* Ge6SiC(11-20) slab in P3m1, no. 156, 9.6 Å film: r²SCAN CBM depth below vacuum 4.52 eV
* GeCrTe3 in R-3, no. 148, 2D sheet, 2 layers: DFT-LDA CBM depth below vacuum 4.91 eV
* tungsten disulfide in P63/mmc, no. 194, 2D sheet, 3 layers: rev-vdW-DF2 CBM depth below vacuum 4.20 eV; vs expt.: WS2 (R3m): electron affinity 3.62 eV (film, 1 layer, inverse photoemission with UPS)
* Hg2MgTe3(1 0 0) slab in I-4m2, no. 119, 9.2 Å film: WC CBM depth below vacuum 4.16 eV
* tellurite (tellurium dioxide), 2D sheet, 2 layers: PBEsol+D3(BJ) CBM depth below vacuum 3.31 eV
* ordered InP0.2As0.4Sb0.4(11-20) slab in R3m, no. 160, 8.9 Å film: DFT-LDA CBM depth below vacuum 4.24 eV
* h-scandium nitride(11-20) slab, 5.5 Å film: GGA-PBE CBM depth below vacuum 2.15 eV
* rhombohedral BiAlO3 in R3c, (11-20) surface, 5.4 Å film: r²SCAN CBM depth below vacuum 1.85 eV
* AlGaO3(10-11) slab in R-3, no. 148, 4.1 Å film: DFT-LDA CBM depth below vacuum 4.09 eV
* WSBr(0 0 1) slab in F-43m, no. 216, 10.1 Å film: GGA-PBE CBM depth below vacuum 3.89 eV
* Pb3SeTe2(10-10) slab in P-3m1, no. 164, 7.9 Å film: GGA-PBE CBM depth below vacuum 4.05 eV
* SnPbSeTe(11-20) slab in R3m, no. 160, 8.9 Å film: GGA-PBEsol CBM depth below vacuum 3.89 eV
* antifluorite K2PtCl6 in Fm-3m, (110) surface, 13.7 Å film: PBE0@PBE CBM depth below vacuum 4.54 eV
* SnHfSe4 in C2/m, no. 12, 2D sheet, 2 layers: HSE06@PBE CBM depth below vacuum 4.96 eV
* ordered Si0.5Ge0.5(11-20) slab in P3m1, no. 156, 4.0 Å film, hydrogen-capped: GGA-PBE CBM depth below vacuum 2.98 eV
* ordered Ba0.5Sr0.5O, film, in (11-20) orientation,, about 8 Å thick ({110} on the underlying cubic axes), with Ca for the outermost Ba: GGA-PBE CBM depth below vacuum 1.47 eV
* ordered Ge0.5Sn0.5O2(0 1 0) slab in Cmmm, no. 65, 9.8 Å film: GGA-PBE CBM depth below vacuum 6.15 eV
* LiBiI4 in Imma, (110) surface, 9.4 Å film: GGA-PBE CBM depth below vacuum 4.39 eV
* ordered Mg0.5Hg0.5Se0.5Te0.5(11-20) slab in P3m1, no. 156, 8.9 Å film: GGA-PBE CBM depth below vacuum 4.31 eV
* ordered GaTe0.5Se0.5 in P-3m1, no. 164, 2D sheet, 3 layers: r2SCAN+D3(BJ) (remark: doubtful) CBM depth below vacuum 3.76 eV
* Pb5Se3Te2 in C2/m, (100) surface, 12.7 Å film: DFT-LDA CBM depth below vacuum 4.15 eV
* GaBP2 in P3m1, (11-20) surface, 8.8 Å film: GGA-PBE CBM depth below vacuum 4.34 eV
* silver tetrachloroaluminate in C2/m, no. 12, 2D sheet, 3 layers: rev-vdW-DF2 CBM depth below vacuum 3.77 eV
* ZrSeTe in R3m, no. 160, 2D sheet, 1 layer: rSCAN (remark: doubtful) CBM depth below vacuum 5.25 eV